r2SCAN run on Ni3Mn (#59) finished: μ_Mn = 3.55 μ_B; vs expt.: Ni3Mn (alloy, Pm-3m): ordered moment = 3.2 μB (for Mn, Neutron diffraction)
r²SCAN+U+rVV10 run on Fe2CdKBr8 (#12) finished: μ_Fe = 3.72 μ_B
r²SCAN+U run on MnBi2CeO6 (#146) finished: μ_Ce = 0.10 μ_B, μ_Mn = 4.22 μ_B
r2SCAN run on Rh3CoY4 (#123) finished: μ_Co = 1.47 μ_B